We ran DFT (PBEsol) on Hf$_3$NiSi$_4$ (Pm, no. 6) (biaxial ε$_∥$ = +2.25%, (010) plane) and found that its volume is 16.2 Å³/atom.

When ordered In$_{0.5}$Al$_{0.5}$ (R$\bar{3}$m, no. 166) (4 GPa) is calculated with DFT (PBEsol), the volume is 19.8 Å³/atom.

We ran CHGNet 0.3.0 (machine-learned potential) on ordered Hf$_{0.5}$Zr$_{0.5}$Se$_2$ (P4/mmm, no. 123) and found that its volume is 23.6 Å³/atom.

We ran DFT (PBEsol) on ordered Cd$_{0.5}$Zn$_{0.5}$WO$_4$ (P2, no. 3) (biaxial ε$_∥$ = -1.5%, (010) plane) and found that its volume is 11.7 Å³/atom.

When CuBiCl4 (Cmmm) is calculated with SevenNet-l3i5 (machine-learned potential), the volume is 27.6 Å³/atom.

When InGaBN3 (P3m1) is calculated with DFT (PBEsol), the volume is 10.8 Å³/atom.

When 3C-BaRuO$_3$ is calculated with AM05 (remark: doubtful), the volume is 12.7 Å³/atom. In the lab, BaRuO3 (R-3m) shows a volume of 13.78 Å³/atom (diffraction).

We ran DFT (PBE) on TiSi3O8 (R-3m) (R-3m order with 50% unlike pairs) and found that its volume is 19.3 Å³/atom.

We ran MACE-MPA-0 (machine-learned potential) on PbHg$_4$SeTe$_4$ (R3m, no. 160) and found that its volume is 37.9 Å³/atom.

When Mg$_3$Al$_2$O$_6$ (R3m, no. 160) (12 GPa) is calculated with SevenNet-l3i5 (machine-learned potential), the volume is 10.1 Å³/atom.

When Co2PtPd (Cmmm) is calculated with DFT (PBE), the volume is 13.4 Å³/atom.

We ran r2SCAN meta-GGA on ordered Hf$_{0.5}$Zr$_{0.5}$O$_2$ (P$\bar{4}$m2, no. 115) and found that its volume is 11.1 Å³/atom.

When GaAl$_2$As$_3$ (Cmcm, no. 63) (8 GPa) is calculated with DFT (PBE), the volume is 20.5 Å³/atom.

When MoSiC$_2$ (P6$_3$mc, no. 186) is calculated with PET-OMat-S (machine-learned potential), the volume is 11.7 Å³/atom.

We ran rigid-ion Morse (force field) on ordered Sn$_{0.5}$Si$_{0.5}$O$_2$ (F222, no. 22) and found that its volume is 18.2 Å³/atom.

When ordered AlSb$_{0.5}$As$_{0.25}$P$_{0.25}$ (P$\bar{4}$2m, no. 111) is calculated with DFT (PBE), the volume is 26.0 Å³/atom.

When Hf$_3$W$_3$Ga$_2$ (R32, no. 155) (biaxial ε$_∥$ = +1%, (0001) plane) is calculated with DFT (PBE), the volume is 18.0 Å³/atom.

When Mn$_2$SbBr (P3m1, no. 156) is calculated with optB88-vdW, the volume is 24.4 Å³/atom.

When TiNb$_3$O$_8$ (Immm, no. 71) (4 GPa) is calculated with DFT (PBEsol), the volume is 11.2 Å³/atom.

When 4H-Ge (P63/mmc) is calculated with DFT (PBE), the volume is 23.9 Å³/atom. As measured, Ge (Fd-3m) has a volume of 22.64 Å³/atom (298 K, diffraction).

When SiO$_2$ (C2/c, no. 15) (-0.8% uniaxial deformation along [001]) is calculated with non-SCC DFTB (tight binding), the volume is 13.8 Å³/atom. Experimentally, unstrained SiO2 (C2/c) has a volume of 17.22 Å³/atom (diffraction).

We ran BLYP on zinc blende SnC (F$\bar{4}$3m, no. 216) (+0.8% uniaxial deformation along [110]) and found that its volume is 17.9 Å³/atom.

When WMo$_2$N$_3$ (P$\bar{3}$m1, no. 164) (biaxial ε$_∥$ = +2%, (0001) plane) is calculated with DFT (PBEsol), the volume is 10.1 Å³/atom.

When TiMoCSn (Pmm2) (at 1.5 GPa) is calculated with SevenNet-l3i5 (machine-learned potential), the volume is 17.5 Å³/atom.